Relaxed structures from a DFT study of interstitial Mn in Sc2O3 (Ia-3)

They can include metastable forms and reference structures, such as a clean host or a free molecule. Learned potentials proposed many of the starting structures, and made any amorphous part.

A periodic cell (MnO48Sc32, net moment 1 μB), relaxed in HSE06 with forces of up to 0.15 eV/Å left:
81
Lattice="0 0 -9.8336 0 9.8336 0 9.8336 0 0" pbc="T T T"
Sc 2.445 2.816 -9.829
Sc 9.824 4.936 -9.82
Sc 4.92 9.827 -9.829
Sc 9.826 9.826 -9.817
O 3.524 1.289 -8.901
O 6.283 3.59 -8.919
O 1.395 6.206 -8.886
O 8.422 8.521 -8.808
O 5.799 6.225 -8.573
O 3.951 8.449 -8.566
O 8.898 1.408 -8.542
O 0.929 3.543 -8.532
O 3.612 3.968 -8.45
O 1.297 8.912 -8.454
O 6.202 0.947 -8.446
O 8.49 5.919 -8.429
Sc 4.898 2.446 -7.743
Sc 0.061 7.377 -7.682
Sc 2.807 0.004 -7.382
Sc 7.738 0.08 -7.364
Sc 7.012 4.835 -7.384
Sc 2.111 4.91 -7.367
Mn 7.375 7.373 -7.375
Sc 4.855 7.372 -7.068
Sc 0.018 2.467 -7.006
O 1.305 0.947 -6.298
O 8.549 3.967 -6.303
O 3.619 5.838 -6.294
O 6.26 8.829 -6.321
O 3.988 1.372 -6.217
O 5.851 3.508 -6.208
O 0.966 6.299 -6.184
O 8.95 8.522 -6.176
O 6.327 6.227 -5.941
O 3.521 8.541 -5.862
O 8.466 1.326 -5.829
O 1.392 3.625 -5.849
Sc 0.008 0.019 -4.9
Sc 2.473 2.1 -4.92
Sc 7.383 2.816 -4.906
Sc 4.923 4.922 -4.931
Sc 9.83 4.922 -4.92
Sc 2.464 7.021 -4.9
Sc 7.429 7.72 -4.864
Sc 4.926 9.811 -4.929
O 6.308 1.285 -3.991
O 3.546 3.624 -3.997
O 1.4 8.55 -3.956
O 8.458 6.196 -3.949
O 0.964 1.407 -3.606
O 8.899 3.528 -3.615
O 3.986 6.297 -3.635
O 5.855 8.448 -3.626
O 3.638 0.927 -3.544
O 6.213 3.976 -3.538
O 1.295 5.852 -3.522
O 8.562 8.898 -3.493
Sc 4.916 2.454 -2.827
Sc 0.016 7.372 -2.792
Sc 2.109 0.009 -2.45
Sc 7.016 0.006 -2.462
Sc 2.81 4.906 -2.464
Sc 7.731 4.908 -2.454
Sc 9.831 2.461 -2.089
Sc 4.901 7.375 -2.122
O 8.536 0.938 -1.377
O 1.277 3.986 -1.373
O 6.188 5.849 -1.421
O 3.621 8.895 -1.391
O 5.85 1.387 -1.301
O 3.953 3.506 -1.309
O 8.894 6.298 -1.289
O 0.93 8.452 -1.28
O 3.514 6.2 -0.959
O 6.291 8.553 -0.965
O 1.369 1.291 -0.919
O 8.441 3.63 -0.924
Sc 7.319 7.029 -0.052
Sc 7.365 2.099 -0.009
Sc 4.906 4.895 -0.018
Sc 2.451 7.727 -0.014

A periodic cell (MnO48Sc32, net moment 3 μB), relaxed in HSE06:
81
Lattice="0 0 -9.8336 0 9.8336 0 9.8336 0 0" pbc="T T T"
Sc 9.825 0.005 -9.829
Sc 0.005 4.921 -9.823
O 3.527 1.295 -8.899
O 6.283 3.604 -8.922
O 1.426 6.204 -8.897
O 8.448 8.55 -8.883
O 5.859 6.295 -8.55
O 6.202 0.95 -8.453
O 8.898 1.426 -8.546
O 0.947 3.53 -8.536
O 3.965 8.452 -8.547
O 1.311 8.921 -8.466
O 3.626 3.978 -8.449
O 8.548 5.864 -8.45
Sc 4.901 2.45 -7.738
Sc 0.099 7.388 -7.733
Sc 2.808 0.015 -7.377
Sc 7.734 0.097 -7.361
Sc 7.015 4.818 -7.388
Sc 2.108 4.9 -7.372
Mn 7.375 7.374 -7.375
Sc 0.015 2.464 -7.011
Sc 4.817 7.36 -7.016
O 1.29 0.936 -6.3
O 8.547 3.964 -6.296
O 3.605 5.827 -6.283
O 6.201 8.884 -6.299
O 3.969 1.384 -6.213
O 5.852 3.488 -6.203
O 0.951 6.296 -6.202
O 8.89 8.453 -6.199
O 1.389 3.62 -5.85
O 6.301 6.198 -5.866
O 3.49 8.544 -5.852
O 8.467 1.311 -5.827
Sc 2.456 2.098 -4.911
Sc 7.378 2.806 -4.9
Sc -0.001 4.916 -4.916
Sc 4.925 4.909 -4.92
Sc 2.452 7.01 -4.899
Sc 4.911 9.827 -4.926
Sc 9.828 9.823 -4.913
Sc 7.361 7.732 -4.817
O 6.301 1.288 -3.979
O 3.532 3.62 -3.979
O 8.453 6.201 -3.964
O 1.387 8.537 -3.967
O 0.942 1.387 -3.619
O 8.899 3.526 -3.62
O 3.98 6.299 -3.627
O 5.829 8.464 -3.605
O 3.622 0.937 -3.531
O 6.213 3.968 -3.529
O 1.296 5.85 -3.527
O 8.546 8.896 -3.491
Sc 4.912 2.456 -2.817
Sc 0.016 7.372 -2.806
Sc 2.099 0.005 -2.457
Sc 7.012 0.015 -2.451
Sc 2.817 4.91 -2.458
Sc 7.738 4.899 -2.464
Sc 0.004 2.459 -2.099
Sc 4.9 7.376 -2.109
O 8.537 0.947 -1.386
O 1.294 3.977 -1.385
O 6.203 5.852 -1.425
O 3.62 8.898 -1.389
O 5.85 1.388 -1.295
O 3.974 3.528 -1.296
O 8.921 6.284 -1.31
O 0.936 8.449 -1.289
O 6.296 8.547 -0.952
O 1.384 1.295 -0.937
O 8.448 3.627 -0.937
O 3.529 6.211 -0.948
Sc 7.388 7.016 -0.098
Sc 7.371 2.108 -0.015
Sc 2.459 2.817 -0.005
Sc 4.921 4.925 -0.003
Sc 2.464 7.738 -0.016
Sc 4.917 9.832 0.001

A periodic cell (MnO48Sc32, charge +2, net moment 1 μB), relaxed in HSE06:
81
Lattice="0 0 -9.8336 0 9.8336 0 9.8336 0 0" pbc="T T T"
Sc 2.451 2.807 -9.83
Sc 0.019 4.897 -9.826
O 3.518 1.289 -8.895
O 6.277 3.626 -8.913
O 1.401 6.193 -8.882
O 8.321 8.505 -8.767
O 8.88 1.397 -8.54
O 0.937 3.523 -8.526
O 3.624 3.987 -8.452
O 5.971 6.41 -8.511
O 3.936 8.433 -8.549
O 1.271 8.908 -8.46
O 6.188 0.962 -8.44
O 8.509 5.967 -8.323
Sc 4.881 2.451 -7.731
Sc 0.139 7.371 -7.706
Sc 2.792 0.012 -7.38
Sc 7.703 0.135 -7.362
Sc 7.031 4.76 -7.377
Sc 2.109 4.883 -7.359
Mn 7.367 7.364 -7.37
Sc 0.02 2.444 -7.008
Sc 4.762 7.357 -7.033
O 6.226 8.761 -6.416
O 1.277 0.907 -6.287
O 8.547 3.933 -6.3
O 3.63 5.821 -6.28
O 3.964 1.371 -6.213
O 5.855 3.498 -6.199
O 0.965 6.295 -6.189
O 8.764 8.318 -6.228
O 6.414 6.223 -5.973
O 3.5 8.535 -5.858
O 8.457 1.268 -5.826
O 1.384 3.606 -5.845
Sc 2.451 2.088 -4.91
Sc 7.377 2.79 -4.89
Sc 0 4.898 -4.904
Sc 4.911 4.879 -4.903
Sc 2.455 7.002 -4.882
Sc 0.001 9.821 -4.884
Sc 4.883 9.831 -4.913
Sc 7.361 7.7 -4.764
O 6.286 1.274 -3.993
O 3.54 3.614 -3.983
O 1.375 8.521 -3.966
O 8.437 6.184 -3.938
O 0.92 1.359 -3.62
O 8.893 3.513 -3.612
O 3.991 6.281 -3.626
O 5.824 8.455 -3.631
O 3.618 0.917 -3.542
O 6.21 3.961 -3.529
O 1.292 5.839 -3.519
O 8.538 8.876 -3.502
Sc 4.908 2.447 -2.813
Sc 0.015 7.354 -2.794
Sc 7.006 0.018 -2.456
Sc 2.81 4.903 -2.453
Sc 2.09 9.825 -2.453
Sc 7.729 4.877 -2.45
Sc 9.827 2.448 -2.092
Sc 4.886 7.375 -2.111
O 8.524 0.934 -1.377
O 1.283 3.977 -1.364
O 6.196 5.852 -1.403
O 3.609 8.89 -1.386
O 5.842 1.382 -1.293
O 3.981 3.536 -1.286
O 8.911 6.273 -1.274
O 0.91 8.447 -1.279
O 6.297 8.544 -0.968
O 1.361 1.281 -0.923
O 8.449 3.621 -0.912
O 3.526 6.207 -0.939
Sc 7.374 7.028 -0.142
Sc 9.824 0.016 -0.003
Sc 7.357 2.105 -0.016
Sc 4.9 4.908 -0.021
Sc 2.447 7.726 -0.024
Sc 4.901 9.829 -0.002

A periodic cell (MnO48Sc32, charge +2, net moment 5 μB), relaxed in HSE06 with forces of up to 0.11 eV/Å left:
81
Lattice="0 0 -9.8336 0 9.8336 0 9.8336 0 0" pbc="T T T"
Sc 0.01 4.893 -9.816
Sc 4.907 9.824 -9.83
O 3.522 1.283 -8.898
O 6.277 3.613 -8.915
O 1.418 6.199 -8.88
O 8.371 8.536 -8.825
O 8.878 1.414 -8.535
O 0.944 3.521 -8.524
O 5.912 6.36 -8.542
O 3.938 8.433 -8.541
O 1.285 8.909 -8.461
O 6.197 0.96 -8.439
O 3.626 3.981 -8.446
O 8.54 5.909 -8.374
Sc 4.873 2.442 -7.735
Sc 0.188 7.377 -7.72
Sc 2.79 0.02 -7.379
Sc 7.718 0.184 -7.356
Sc 7.017 4.711 -7.383
Sc 2.111 4.874 -7.36
Mn 7.367 7.364 -7.37
Sc 0.028 2.453 -7.004
Sc 4.713 7.351 -7.019
O 6.195 8.819 -6.365
O 1.275 0.914 -6.293
O 8.538 3.935 -6.3
O 3.616 5.819 -6.278
O 3.957 1.374 -6.215
O 5.856 3.48 -6.204
O 0.963 6.295 -6.198
O 8.822 8.368 -6.197
O 6.363 6.192 -5.914
O 3.483 8.53 -5.859
O 8.458 1.282 -5.824
O 1.379 3.612 -5.841
Sc 4.891 0.002 -4.923
Sc 2.448 2.086 -4.907
Sc 7.377 2.788 -4.88
Sc 4.921 4.888 -4.899
Sc 9.827 4.904 -4.91
Sc 2.445 6.999 -4.875
Sc 0.005 9.811 -4.894
Sc 7.354 7.714 -4.716
O 6.29 1.272 -3.987
O 3.533 3.613 -3.983
O 1.377 8.519 -3.959
O 8.437 6.193 -3.94
O 0.921 1.365 -3.619
O 8.896 3.518 -3.617
O 3.984 6.287 -3.629
O 5.822 8.456 -3.618
O 3.616 0.918 -3.536
O 6.213 3.954 -3.526
O 1.287 5.836 -3.524
O 8.533 8.875 -3.486
Sc 4.904 2.445 -2.814
Sc 0.024 7.355 -2.793
Sc 2.812 4.9 -2.455
Sc 7.733 4.87 -2.459
Sc 2.089 9.828 -2.451
Sc 7.002 0.025 -2.447
Sc 9.83 2.45 -2.091
Sc 4.877 7.373 -2.113
O 8.522 0.94 -1.379
O 1.285 3.977 -1.37
O 6.202 5.854 -1.42
O 3.615 8.893 -1.381
O 5.838 1.376 -1.289
O 3.98 3.53 -1.287
O 8.912 6.273 -1.288
O 0.917 8.441 -1.277
O 6.298 8.535 -0.966
O 1.368 1.282 -0.923
O 8.444 3.623 -0.919
O 3.524 6.209 -0.946
Sc 7.38 7.014 -0.19
Sc 9.814 0.006 -0.007
Sc 7.358 2.107 -0.026
Sc 2.453 2.809 0.001
Sc 4.896 4.917 -0.012
Sc 2.456 7.729 -0.031

A periodic cell (MnO48Sc32, charge +4, net moment 3 μB), relaxed in DD-RSH-CAM with forces of up to 0.13 eV/Å left:
81
Lattice="0 0 -9.8336 0 9.8336 0 9.8336 0 0" pbc="T T T"
Sc 2.458 2.799 -9.827
O 3.517 1.293 -8.891
O 6.277 3.66 -8.923
O 1.387 6.189 -8.87
O 8.156 8.476 -8.674
O 3.884 8.442 -8.566
O 8.867 1.386 -8.547
O 0.945 3.516 -8.525
O 3.625 3.998 -8.471
O 6.063 6.574 -8.481
O 1.237 8.918 -8.459
O 6.173 1.016 -8.446
O 8.48 6.059 -8.158
Sc 4.856 2.468 -7.731
Sc 0.232 7.355 -7.66
Sc 2.779 0.034 -7.384
Sc 7.661 0.228 -7.378
Sc 7.075 4.666 -7.36
Sc 2.122 4.861 -7.355
Mn 7.367 7.364 -7.37
Sc 4.668 7.373 -7.079
Sc 0.044 2.427 -7.009
O 6.254 8.669 -6.581
O 1.276 0.897 -6.269
O 8.563 3.879 -6.293
O 3.664 5.81 -6.279
O 8.671 8.153 -6.257
O 3.956 1.379 -6.214
O 5.867 3.508 -6.193
O 1.017 6.286 -6.173
O 6.578 6.251 -6.065
O 3.514 8.54 -5.869
O 8.457 1.234 -5.816
O 1.384 3.602 -5.848
Sc 4.829 0.027 -4.875
Sc 2.442 2.095 -4.912
Sc 7.385 2.776 -4.864
Sc 4.873 4.827 -4.873
Sc 0.008 4.889 -4.894
Sc 2.47 7.005 -4.861
Sc 0.03 0.025 -4.833
Sc 7.377 7.655 -4.671
O 6.266 1.273 -4.003
O 3.537 3.603 -3.974
O 1.381 8.519 -3.957
O 8.443 6.167 -3.885
O 5.814 8.454 -3.668
O 0.93 1.359 -3.607
O 8.889 3.516 -3.605
O 4.001 6.265 -3.629
O 3.605 0.926 -3.539
O 6.213 3.953 -3.522
O 1.297 5.844 -3.521
O 8.544 8.864 -3.516
Sc 4.911 2.441 -2.805
Sc 0.036 7.348 -2.781
Sc 7.008 0.039 -2.475
Sc 2.803 4.909 -2.46
Sc 7.727 4.856 -2.431
Sc 2.099 9.819 -2.445
Sc 9.825 2.454 -2.101
Sc 4.865 7.38 -2.125
O 8.522 0.942 -1.384
O 1.296 3.969 -1.367
O 6.191 5.865 -1.39
O 3.605 8.884 -1.385
O 5.847 1.379 -1.301
O 3.971 3.535 -1.299
O 0.9 8.463 -1.277
O 8.921 6.275 -1.237
O 6.291 8.561 -1.021
O 1.364 1.291 -0.931
O 8.47 3.622 -0.903
O 3.521 6.21 -0.948
Sc 7.357 7.072 -0.233
Sc 4.872 4.869 -0.074
Sc 4.893 0.007 -0.011
Sc 0.028 0.067 -0.032
Sc 7.351 2.12 -0.042
Sc 0.071 4.868 -0.031
Sc 2.431 7.724 -0.044

A periodic cell (MnO48Sc32, charge +3, net moment 4 μB), relaxed in DD-RSH-CAM:
81
Lattice="0 0 -9.8336 0 9.8336 0 9.8336 0 0" pbc="T T T"
O 3.53 1.296 -8.899
O 6.275 3.619 -8.927
O 1.387 6.213 -8.872
O 8.221 8.489 -8.686
O 5.889 6.375 -8.585
O 3.912 8.449 -8.559
O 8.891 1.4 -8.545
O 0.942 3.546 -8.531
O 3.623 3.987 -8.465
O 1.264 8.924 -8.465
O 6.198 0.988 -8.445
O 8.459 6.039 -8.225
Sc 4.874 2.453 -7.74
Sc 0.214 7.401 -7.667
Sc 2.795 0.037 -7.385
Sc 7.717 0.226 -7.359
Sc 7.031 4.688 -7.39
Sc 2.121 4.878 -7.364
Mn 7.375 7.374 -7.374
Sc 4.702 7.347 -7.082
Sc 0.042 2.462 -7.009
O 6.291 8.709 -6.524
O 1.293 0.928 -6.285
O 8.551 3.927 -6.304
O 3.652 5.823 -6.284
O 3.974 1.369 -6.219
O 5.859 3.514 -6.204
O 1.004 6.299 -6.19
O 8.861 8.374 -6.164
O 6.528 6.259 -6.063
O 1.386 3.618 -5.85
O 3.528 8.536 -5.877
O 8.475 1.295 -5.822
Sc 4.866 0.021 -4.895
Sc 2.453 2.101 -4.912
Sc 7.387 2.797 -4.882
Sc 0.009 4.91 -4.908
Sc 4.892 4.856 -4.891
Sc 2.468 7.015 -4.871
Sc 0.022 9.827 -4.891
Sc 7.42 7.724 -4.705
O 6.287 1.278 -4
O 3.552 3.617 -3.985
O 1.395 8.528 -3.955
O 8.454 6.201 -3.919
O 5.847 8.463 -3.661
O 3.628 0.93 -3.552
O 0.947 1.376 -3.615
O 8.897 3.534 -3.616
O 3.998 6.277 -3.64
O 6.217 3.965 -3.541
O 1.301 5.851 -3.525
O 8.556 8.884 -3.479
Sc 4.914 2.455 -2.806
Sc 0.043 7.364 -2.777
Sc 2.105 0.006 -2.462
Sc 7.016 0.038 -2.458
Sc 2.811 4.908 -2.454
Sc 7.733 4.876 -2.457
Sc 0.002 2.459 -2.109
Sc 4.873 7.384 -2.139
O 8.532 0.95 -1.375
O 1.287 3.985 -1.364
O 6.193 5.864 -1.437
O 3.615 8.898 -1.39
O 5.852 1.38 -1.299
O 3.969 3.539 -1.3
O 8.903 6.285 -1.255
O 0.918 8.471 -1.275
O 3.522 6.219 -0.961
O 6.296 8.546 -0.996
O 1.364 1.298 -0.931
O 8.463 3.636 -0.915
Sc 7.33 7.023 -0.211
Sc 4.907 0.004 -0.007
Sc 0.025 0.059 -0.024
Sc 7.362 2.117 -0.034
Sc 2.463 2.813 -0.003
Sc 0.049 4.894 -0.02
Sc 4.895 4.921 -0.024
Sc 2.449 7.733 -0.045

A periodic cell (MnO48Sc32, charge +1), relaxed in DD-RSH-CAM:
81
Lattice="0 0 -9.8336 0 9.8336 0 9.8336 0 0" pbc="T T T"
Sc 9.829 0.009 -9.831
Sc 0.008 4.917 -9.828
O 3.532 1.299 -8.895
O 6.286 3.623 -8.907
O 1.401 6.205 -8.889
O 8.397 8.524 -8.821
O 6.201 0.963 -8.453
O 8.89 1.399 -8.544
O 0.944 3.539 -8.533
O 3.627 3.984 -8.458
O 5.929 6.353 -8.525
O 3.951 8.452 -8.547
O 1.292 8.906 -8.463
O 8.525 5.928 -8.396
Sc 4.899 2.458 -7.732
Sc 0.102 7.372 -7.718
Sc 2.8 0.016 -7.38
Sc 7.718 0.1 -7.376
Sc 7.031 4.814 -7.374
Sc 2.114 4.899 -7.369
Mn 7.375 7.374 -7.374
Sc 0.016 2.457 -7.017
Sc 4.814 7.375 -7.031
O 6.224 8.82 -6.353
O 1.288 0.93 -6.292
O 8.548 3.951 -6.296
O 3.623 5.841 -6.286
O 3.972 1.376 -6.217
O 5.86 3.515 -6.205
O 0.965 6.296 -6.201
O 8.821 8.396 -6.224
O 1.384 3.616 -5.854
O 6.353 6.224 -5.928
O 3.515 8.544 -5.861
O 8.464 1.292 -5.842
Sc 2.46 2.1 -4.915
Sc 7.38 2.801 -4.901
Sc 0.002 4.913 -4.913
Sc 4.921 4.906 -4.918
Sc 2.459 7.015 -4.899
Sc 4.906 9.831 -4.92
Sc 9.832 9.827 -4.906
Sc 7.376 7.717 -4.814
O 6.293 1.288 -3.985
O 3.547 3.621 -3.979
O 8.453 6.201 -3.951
O 1.378 8.532 -3.973
O 0.935 1.37 -3.622
O 8.895 3.53 -3.617
O 3.986 6.291 -3.627
O 5.843 8.463 -3.623
O 3.623 0.936 -3.546
O 6.216 3.972 -3.539
O 1.3 5.854 -3.531
O 8.544 8.889 -3.515
Sc 4.917 2.459 -2.815
Sc 0.016 7.369 -2.802
Sc 2.101 0 -2.461
Sc 7.015 0.017 -2.458
Sc 2.815 4.914 -2.456
Sc 7.734 4.898 -2.457
Sc 0 2.456 -2.099
Sc 4.899 7.38 -2.115
O 8.533 0.942 -1.376
O 1.293 3.98 -1.369
O 6.205 5.86 -1.401
O 3.616 8.894 -1.384
O 5.854 1.385 -1.297
O 3.98 3.546 -1.293
O 8.907 6.286 -1.293
O 0.93 8.457 -1.289
O 6.296 8.547 -0.964
O 1.369 1.292 -0.936
O 8.456 3.627 -0.93
O 3.539 6.215 -0.943
Sc 7.374 7.03 -0.101
Sc 4.913 0.001 -0.003
Sc 7.37 2.114 -0.014
Sc 2.455 2.814 0
Sc 4.918 4.92 -0.009
Sc 2.457 7.733 -0.017

A periodic cell (MnO48Sc32, charge -1), relaxed in DD-RSH-CAM with forces of up to 0.13 eV/Å left:
81
Lattice="0 0 -9.8336 0 9.8336 0 9.8336 0 0" pbc="T T T"
Sc 2.445 2.801 -9.819
Sc 7.35 6.99 -9.829
Sc 2.444 7.734 -9.825
Sc 4.886 9.831 -9.829
O 3.571 1.309 -8.961
O 8.387 8.509 -8.978
O 6.285 3.607 -8.912
O 1.382 6.244 -8.883
O 0.919 3.62 -8.578
O 6.192 0.947 -8.483
O 8.899 1.328 -8.508
O 3.603 3.973 -8.451
O 8.512 5.821 -8.461
O 5.832 6.279 -8.541
O 3.958 8.43 -8.525
O 1.275 8.963 -8.527
Sc 4.89 2.435 -7.745
Sc 0.043 7.421 -7.681
Sc 2.096 4.949 -7.368
Sc 6.994 4.91 -7.382
Sc 7.63 9.764 -7.428
Sc 2.795 9.756 -7.281
Sc 0.002 2.615 -7.082
Mn 0.202 0.038 -7.012
Sc 4.899 7.364 -7.009
O 1.561 1.45 -6.783
O 8.49 3.997 -6.272
O 3.583 5.884 -6.312
O 8.734 8.415 -6.273
O 6.169 8.881 -6.293
O 4.063 1.35 -6.189
O 5.85 3.519 -6.223
O 0.863 6.247 -6.216
O 8.64 1.234 -5.876
O 6.269 6.2 -5.862
O 1.37 3.729 -5.81
O 3.633 8.516 -5.788
Sc 2.473 2.142 -5.009
Sc 2.327 7.153 -5.016
Sc 7.392 2.784 -4.927
Sc 4.881 4.927 -4.923
Sc 9.813 4.926 -4.896
Sc 7.345 7.699 -4.917
Sc 4.932 9.824 -4.899
Sc 9.826 9.741 -4.672
O 6.349 1.274 -3.976
O 3.533 3.616 -4.003
O 8.411 6.18 -3.954
O 1.396 8.513 -3.778
O 0.995 1.396 -3.676
O 8.869 3.507 -3.618
O 6.207 3.951 -3.561
O 3.967 6.285 -3.625
O 5.851 8.437 -3.61
O 3.642 0.958 -3.526
O 1.266 5.864 -3.535
O 8.493 8.775 -3.453
Sc 4.911 2.456 -2.823
Sc 9.829 7.317 -2.74
Sc 2.8 4.927 -2.496
Sc 7.697 4.892 -2.465
Sc 2.15 0.021 -2.425
Sc 6.995 9.8 -2.436
Sc 0.005 2.473 -2.117
Sc 4.892 7.353 -2.119
O 8.525 0.95 -1.413
O 1.284 3.981 -1.404
O 6.181 5.826 -1.393
O 3.613 8.882 -1.373
O 5.855 1.374 -1.307
O 3.959 3.528 -1.31
O 8.854 6.269 -1.287
O 0.923 8.429 -1.252
O 1.36 1.303 -0.965
O 8.448 3.603 -0.941
O 3.508 6.208 -0.948
O 6.262 8.514 -0.944
Sc 7.358 2.093 -0.013
Sc 4.886 4.905 -0.007
Sc 9.821 4.946 -0.006
Sc 9.79 9.807 -0.037

A periodic cell (MnO48Sc32, charge -1, net moment 4 μB), relaxed in DD-RSH-CAM:
81
Lattice="0 0 -9.8336 0 9.8336 0 9.8336 0 0" pbc="T T T"
Sc 2.443 7.762 -9.832
O 3.582 1.324 -8.949
O 6.275 3.614 -8.913
O 1.344 6.215 -8.942
O 8.449 8.491 -8.906
O 0.927 3.55 -8.579
O 1.322 9.054 -8.583
O 6.206 0.941 -8.468
O 8.87 1.375 -8.541
O 3.605 3.977 -8.467
O 8.48 5.75 -8.519
O 5.845 6.286 -8.544
O 4.02 8.45 -8.546
Sc 4.915 2.472 -7.759
Sc 9.764 7.155 -7.807
Sc 2.086 4.901 -7.376
Sc 6.976 4.894 -7.38
Sc 3.012 9.802 -7.358
Sc 7.677 9.806 -7.394
Sc 9.816 2.513 -7.069
Sc 4.921 7.366 -7.001
Mn 0.66 9.24 -6.624
O 1.424 1.183 -6.488
O 8.497 3.972 -6.303
O 3.552 5.907 -6.327
O 0.763 6.113 -6.292
O 8.743 8.356 -6.259
O 6.214 8.902 -6.297
O 4.064 1.387 -6.213
O 5.827 3.548 -6.232
O 8.423 1.308 -5.887
O 1.384 3.642 -5.857
O 6.264 6.203 -5.867
O 3.713 8.546 -5.777
Sc 2.235 7.259 -5.187
Sc 2.495 2.135 -4.958
Sc 4.969 0.012 -4.892
Sc 7.337 2.838 -4.925
Sc 9.83 4.883 -4.895
Sc 4.85 4.959 -4.916
Sc 7.343 7.684 -4.901
Sc 9.531 0.287 -4.478
O 6.323 1.315 -3.951
O 3.526 3.636 -3.998
O 8.421 6.171 -3.977
O 1.315 8.632 -3.872
O 1.051 1.522 -3.604
O 8.851 3.513 -3.623
O 6.187 3.984 -3.554
O 1.281 5.901 -3.59
O 4.062 6.243 -3.562
O 5.847 8.465 -3.603
O 3.655 0.963 -3.533
O 8.441 8.765 -3.425
Sc 4.907 2.484 -2.816
Sc 0.01 7.358 -2.806
Sc 2.14 0.021 -2.461
Sc 7.697 4.914 -2.48
Sc 2.801 4.969 -2.518
Sc 6.996 0.005 -2.435
Sc 9.813 2.466 -2.109
Sc 4.894 7.367 -2.118
O 8.514 0.949 -1.376
O 1.28 3.989 -1.418
O 6.196 5.852 -1.381
O 3.613 8.902 -1.38
O 5.843 1.398 -1.295
O 3.957 3.557 -1.316
O 8.871 6.279 -1.309
O 0.933 8.437 -1.286
O 1.362 1.312 -0.962
O 8.427 3.612 -0.958
O 3.51 6.231 -0.932
O 6.288 8.536 -0.931
Sc 9.822 4.887 -0.068
Sc 4.919 0.012 -0.025
Sc 7.366 2.106 -0.002
Sc 2.452 2.806 -0.024
Sc 4.882 4.929 -0.013
Sc 7.346 7.001 -0.026
Sc 9.811 9.821 -0.044

A periodic cell (MnO48Sc32, charge +3, net moment 2 μB), relaxed in DD-RSH-CAM:
81
Lattice="0 0 -9.8336 0 9.8336 0 9.8336 0 0" pbc="T T T"
Sc 2.451 2.8 -9.83
O 3.524 1.293 -8.893
O 6.279 3.648 -8.909
O 1.4 6.191 -8.877
O 8.249 8.489 -8.724
O 3.905 8.441 -8.553
O 8.874 1.388 -8.542
O 0.942 3.525 -8.524
O 3.627 3.987 -8.462
O 6.013 6.505 -8.486
O 1.26 8.91 -8.465
O 6.188 0.989 -8.448
O 8.498 6.023 -8.229
Sc 4.874 2.455 -7.728
Sc 0.21 7.361 -7.691
Sc 2.784 0.029 -7.385
Sc 7.688 0.176 -7.379
Sc 7.046 4.719 -7.36
Sc 2.118 4.865 -7.355
Mn 7.368 7.364 -7.369
Sc 0.027 2.44 -7.01
Sc 4.691 7.367 -7.048
O 6.236 8.705 -6.509
O 1.275 0.907 -6.278
O 8.546 3.906 -6.292
O 3.641 5.818 -6.275
O 8.722 8.225 -6.253
O 3.959 1.369 -6.215
O 5.861 3.506 -6.197
O 0.996 6.287 -6.186
O 6.486 6.239 -6.015
O 3.501 8.538 -5.862
O 8.455 1.246 -5.83
O 1.378 3.602 -5.846
Sc 0.013 0.003 -4.864
Sc 4.86 0.01 -4.898
Sc 2.45 2.095 -4.909
Sc 7.378 2.778 -4.879
Sc 0 4.895 -4.901
Sc 4.899 4.862 -4.89
Sc 2.456 7.002 -4.867
Sc 7.369 7.68 -4.722
O 6.273 1.272 -3.994
O 3.546 3.611 -3.978
O 1.371 8.519 -3.961
O 8.441 6.182 -3.912
O 0.925 1.353 -3.618
O 8.889 3.516 -3.608
O 3.991 6.27 -3.625
O 5.825 8.456 -3.65
O 3.614 0.922 -3.548
O 6.212 3.955 -3.53
O 1.293 5.842 -3.521
O 8.538 8.871 -3.515
Sc 4.906 2.446 -2.807
Sc 0.023 7.352 -2.785
Sc 7.008 0.025 -2.461
Sc 2.804 4.902 -2.454
Sc 2.096 9.827 -2.452
Sc 7.727 4.869 -2.444
Sc 9.828 2.448 -2.099
Sc 4.878 7.376 -2.12
O 8.522 0.94 -1.375
O 1.287 3.973 -1.357
O 6.196 5.857 -1.39
O 3.608 8.887 -1.385
O 5.845 1.379 -1.297
O 3.976 3.542 -1.288
O 8.909 6.273 -1.255
O 0.91 8.458 -1.281
O 6.294 8.546 -0.993
O 1.355 1.284 -0.928
O 8.461 3.623 -0.911
O 3.531 6.208 -0.945
Sc 7.366 7.049 -0.184
Sc 0.003 0.033 -0.016
Sc 7.356 2.116 -0.026
Sc 0.041 4.885 -0.008
Sc 4.888 4.892 -0.041
Sc 2.446 7.726 -0.04
Sc 4.901 9.832 -0.004
